{"formula": "GeTa3Se6", "sg": "No. 182", "case": "ISPIN = 1", "xc": "r2SCAN", "volume [Å³ per atom]": 22.1}
{"formula": "Hf5Nb2Te4", "sg": "No. 107", "xc": "r2SCAN+rVV10", "volume [Å³ per atom]": 23.9}
{"formula": "Tl2Sn2S3", "sg": "No. 15", "xc": "r2SCAN+rVV10", "volume [Å³ per atom]": 27.3}
{"formula": "KNaCoO3", "sg": "No. 4", "xc": "r2SCAN+U", "volume [Å³ per atom]": 16.0}
{"formula": "CeFe3Rh12", "sg": "No. 139", "xc": "r2SCAN", "volume [Å³ per atom]": 14.2}
{"formula": "CaCdO2", "sg": "No. 166", "xc": "r2SCANh", "volume [Å³ per atom]": 13.2}
{"formula": "TaWB4", "sg": "No. 187", "xc": "r2SCAN", "volume [Å³ per atom]": 10.0}
{"formula": "Ag2Te", "sg": "I4132", "experiment": "Ag2Te (P21/c): volume 22.58 Å³/atom (295 K, diffraction)", "xc": "PBE", "volume [Å³ per atom]": 137.5}
{"formula": "Ca3Zn2P2H4", "sg": "No. 139", "xc": "PBE", "volume [Å³ per atom]": 15.3}
{"formula": "GdFe4Ni2Ga6", "sg": "No. 71", "xc": "r2SCAN", "volume [Å³ per atom]": 14.2}
{"formula": "CuCrF8", "sg": "P-1", "xc": "r2SCAN+U", "volume [Å³ per atom]": 13.2}
{"formula": "Ca2BeN2", "sg": "No. 139", "xc": "r2SCAN", "volume [Å³ per atom]": 14.4}
{"formula": "Heusler Co2FeGa", "experiment": "volume 11.80 Å³/atom (diffraction)", "xc": "PBE", "volume [Å³ per atom]": 11.7}
{"formula": "Mn2CoSi", "sg": "No. 62", "xc": "r2SCAN+rVV10", "volume [Å³ per atom]": 11.9}
{"formula": "aluminum phosphate", "sg": "No. 82", "experiment": "volume 12.94 Å³/atom (diffraction)", "xc": "r2SCAN", "volume [Å³ per atom]": 15.4}
{"formula": "Ba2ZrSnO6", "sg": "No. 164", "xc": "HSEsol", "volume [Å³ per atom]": 14.6}
{"formula": "FeCl2", "sg": "Pnnm", "experiment": "FeCl2 (R-3m): volume 21.91 Å³/atom (diffraction)", "xc": "r2SCAN+U", "volume [Å³ per atom]": 21.2}
{"formula": "Ti2CuH2", "sg": "No. 139", "xc": "r2SCAN", "volume [Å³ per atom]": 10.0}
{"formula": "Tb3MgRu2", "sg": "No. 123", "xc": "r2SCAN", "volume [Å³ per atom]": 22.6}
{"formula": "Ba2Zr5O9", "sg": "No. 123", "xc": "r2SCAN", "volume [Å³ per atom]": 14.8}
{"formula": "K2CrSe2", "sg": "No. 71", "xc": "r2SCAN", "volume [Å³ per atom]": 28.2}
{"formula": "KCoF4", "sg": "C2/c", "xc": "r2SCAN+U", "volume [Å³ per atom]": 13.8}
{"formula": "La2ZnSb4", "sg": "No. 119", "xc": "r2SCAN", "volume [Å³ per atom]": 28.9}
{"formula": "Mn2Fe2O5", "sg": "No. 12", "xc": "r2SCAN", "volume [Å³ per atom]": 10.9}